Calculated properties

| Formula | Space group | Case | Theory | Result | measured |
|---|---|---|---|---|---|
| tetragonal Na$_2$Zr$_4$Au$_3$ | I4/mmm | - | r2SCAN+rVV10 | cell volume per atom 22.6 Å3/atom | - |
| monoclinic Co$_2$Ni$_3$Al$_4$ | C2/m | (010) surface | r2SCAN | ΔE_H* (r2SCAN) -0.58 eV; r²SCAN adsorption energy of CH$_3$ 0.62 eV; difference in adsorption energy (H minus CH$_3$) at the r2SCAN level -1.20 eV | - |
| double perovskite Ba$_2$MgWO$_6$ | - | - | r2SCAN | E$_{ST}$(h⁺) 0.46 eV; energy of the self-trapped hole level above the valence band maximum 1.61 eV | - |
| CdCl2 | R-3m | - | r2SCAN+D4 | cell volume per atom 25.1 Å3/atom | volume 24.94 Å³/atom (diffraction) |